DFT results

With SCAN, we obtain for B2 TiPd (at 2.5 GPa) a V/N of 15 A^3/atom. As measured, TiPd (Pm-3m) at ambient pressure has a volume of 16.08 Å³/atom (diffraction).
Calculations on TiRu2Si [Fm-3m, cubic] with LAK yield a V/N of 14 A^3/atom.
With HISS, we obtain for lonsdaleite Si (+1.5% shear, axes [0001] and [1-100]) (remark: doubtful) a me* of 0.26 m_e. As measured, unstrained Si (phase not stated) has an electron mass of 0.19 m_e (light electrons (smaller of two masses)).
With mBEEF, we obtain for RuTi2O6 [P312, trigonal] (under biaxial strain of -1.5% in the (0001) plane) a magnetic moment per atom of 0.2 μB/atom.
With HSE06, we obtain for Ta2Ni2AlIn [P-4m2] an enthalpy of formation of -0.2 eV/atom.
Calculations on ilmenite-type ZnGeO3 [R-3, rhombohedral] with GLLB-SC yield a calculated energy band gap of 4.6 eV.
Calculations on Ag2CdGeTe3S [P1, triclinic] (P1 ordered phase, 50% dissimilar pairs) with HSE06 yield a V/N of 30 A^3/atom.
Calculations on Sr4SO3 [P-43m] with GGA-PBEsol yield a V/N of 24 A^3/atom.
Calculations on AgSbSe [Pnma, orthorhombic] (under uniaxial strain of +1.6% in the [001] direction) with HSE06 yield a calculated energy band gap of 0.7 eV.
With GGA-PBEsol, we obtain for V2Ta4C3N3 [P3m1, trigonal] a C33 of 812.1 GPa, a C44 of 152.7 GPa, a Voigt-Reuss-Hill Poisson ratio ν_VRH of 0.256, a longitudinal sound speed in the polycrystalline material of 6.882 km/s, a shear sound speed (polycrystalline) of 3.941 km/s and an elastic Debye temperature θD of 600.1 K.
With r²SCAN, we obtain for Cu7Tl [Fm-3m] an enthalpy of formation of 0.2 eV/atom.
With HSE06, we obtain for Ni7Pt2 [P-62m, hexagonal] (remark: doubtful: the cell isn't fully relaxed) an enthalpy of formation of -0.1 eV/atom.
Calculations on WSeTe [P6_3mc, hexagonal] with rev-vdW-DF2 yield an enthalpy of formation of -0.3 eV/atom.
With PET-OMat-S (machine-learned potential), we obtain for ordered In0.25Ga0.75As0.5Sb0.5 [Pmm2, orthorhombic] a V/N of 28 A^3/atom.
With PET-MAD-S 1.6 (machine-learned potential), we obtain for Ti2CuAl [Pmmm, orthorhombic] (at 12 GPa) a V/N of 14 A^3/atom.
With PBEsol+DMFT, we obtain for HfPd2Al [P63/mmc] a largest long-lived d-shell local moment in the paramagnetic state of 0.019 Bohr magnetons, a largest unscreened (instantaneous) d-shell local moment of 0.782 Bohr magnetons and a mass enhancement factor of 1.006.
Calculations on Ca3YTe4 [Cmmm, orthorhombic] with GGA-PBEsol yield a B0 of 47 GPa.
With r²SCAN, we obtain for Sn3GeSi10 [R3m] (remark: doubtful: the gap is so narrow that the bands may be inverted) a me* of 0.31 m_e.
With r²SCAN, we obtain for NbMo15 [Pm-3m, cubic] a V/N of 16 A^3/atom.
Calculations on WCoRu3 [Cm, monoclinic] (ε = +1% along [001], all other strain components zero) with r²SCAN yield a mean nearest-neighbour (NN) spacing of 2.605 angstrom, a shortest W–neighbor distance in the first coordination shell of 2.595 angstrom and a longest W bond length in the first coordination shell of 2.729 angstrom.
With GGA-PBEsol, we obtain for Hf2Ti4AgSb [Pm, monoclinic] an enthalpy of formation of -0.2 eV/atom.
Calculations on Hf2NbB6 [P6/mmm, hexagonal] with RPA@r²SCAN yield an enthalpy of formation of -0.9 eV/atom.
Calculations on CuHg2InS4 [Cm, monoclinic] with LDA (remark: doubtful: it includes the strain energy of another functional's geometry) yield an enthalpy of formation of -0.4 eV/atom.
Calculations on SC16 GaAs [Pa-3, cubic] (under uniaxial strain of -1.5% in the [111] direction) with Tersoff (force field) yield a V/N of 20 A^3/atom. Experimentally, unstrained GaAs (F-43m) has a volume of 22.59 Å³/atom (diffraction).
Calculations on BaPdBiO6 [P312, trigonal] with GGA-PBEsol yield a V/N of 16 A^3/atom.
With r²SCAN+D3(BJ), we obtain for ordered Hf0.75Ti0.25S0.5Se1.5 [P3m1, trigonal] a V/N of 24 A^3/atom.
Calculations on YLuSi2 [Amm2] with HSEsol (remark: doubtful: differences from other cells or methods may come from unequal k-meshes, smearings or other settings) yield a density of states within about 0.2 eV of the Fermi energy of 0.397 states/eV per atom.
Calculations on hexagonal La2O3 [P-3m1] with HSE06 yield a calculated energy band gap of 5.3 eV. Measurements on it find a band gap of 6.0 eV (indirect, approximate).
Calculations on AgInSe2 [R-3m, rhombohedral] (ε = +2% along [11-20], all other strain components zero) with r²SCAN yield a mean nearest-neighbour (NN) spacing of 2.799 angstrom, a shortest In–neighbor distance in the first coordination shell of 2.770 angstrom and a longest In bond length in the first coordination shell of 2.819 angstrom.
Calculations on Ca2Co2CuO5 [Amm2, orthorhombic] (under biaxial strain of +2% in the (001) plane) with HSE06 (remark: doubtful: the result may owe much to the strain of another method's geometry) yield a largest on-site spin moment of 2.648 Bohr magnetons.
With GGA-PBEsol, we obtain for ZnAl4As4Te [R3m, rhombohedral] a C13 of 36.20 GPa, a C33 of 129.7 GPa, a C44 of 31.01 GPa, a Voigt-Reuss-Hill Poisson ratio ν_VRH of 0.275, a longitudinal sound speed in the polycrystalline material of 5.233 km/s and a shear sound speed (polycrystalline) of 2.916 km/s.
Calculations on In2B3AsSb4 [R3m] with PET-OMat-S (machine-learned potential) (remark: without LO-TO splitting) yield a highest-frequency Γ mode without LO–TO splitting of 566 cm^-1.